formula	symmetry	case	functional	volume [Å³/atom]	measured
Hg2BiI	P-4m2	non-spin-polarized	r²SCAN+rVV10	39.4	-
Ni2Te4Br	C2/m	-	r²SCAN+rVV10	24.0	-
trigonal YOF	-	-	r²SCAN	13.1	volume 13.10 Å³/atom (diffraction)
LiCu3TiSe4	P-43m	-	r²SCAN+rVV10	20.3	-
Ba2IrO6	Fm-3m	-	r²SCAN	15.2	-
CsBrO4	I41/amd	-	r²SCAN+rVV10	19.4	volume 20.42 Å³/atom (diffraction)
BaZnVF7	P21/c	-	r²SCAN+rVV10	12.9	-
KGe3P3	Pmc21	-	r²SCAN	25.7	-
RhIn31Sb32	P-43m	-	r²SCAN+rVV10	34.3	-
Pt5PbSi	P4/mmm	-	r²SCAN	16.4	-
Ta4AlC3	P63/mmc	-	r²SCAN	12.8	volume 12.64 Å³/atom (293 K, diffraction)
ordered Cd0.5Zn0.5Te	P-4m2	-	r²SCAN	31.8	-
Ti4GeC3 MAX phase	-	-	r²SCAN	11.7	-
Y3Sb2Te	Immm	-	r²SCAN+rVV10	29.4	-
Pt5B2	C2/c	-	r²SCAN	13.0	-
Fe6AlGe	P4/mmm	-	r²SCAN	11.5	-
Y20MnSi11	Amm2	-	r²SCAN	24.9	-
ZrTi12Sn3O32	C2	-	r²SCANh	10.6	-
3R-MoS2	R3m	-	r²SCAN+rVV10	18.0	volume 17.61 Å³/atom (diffraction)
Y3In	Pm-3m	-	r²SCAN	29.0	-
MgGaGeN3	Cc	-	r²SCAN	11.6	-
ZrMo2Al4	I4/mmm	-	r²SCAN	16.4	-
Cr8Mo7SbF48	R-3	-	r²SCAN+U	13.0	-
Be8Ge7SiAs4P12	P1	-	r²SCANh	17.8	-
LiAlGeTe4	I-4	-	r²SCAN+rVV10	31.0	-
ZrTi2Bi	Cmcm	-	r²SCAN	20.9	-
Au3InBi2	R-3m	-	r²SCAN+rVV10	22.3	-
K3Nb2S11	C2/c	-	r²SCAN+rVV10	25.9	volume 26.06 Å³/atom (diffraction)
Hf3MnN	Cmcm	-	r²SCAN	16.4	-
Cs2Mo3O10	C2/c	-	r²SCAN	19.5	-
Ta5Ru3	Cmmm	-	r²SCAN	16.1	-
Y6MoO12	R-3	-	r²SCAN	13.5	-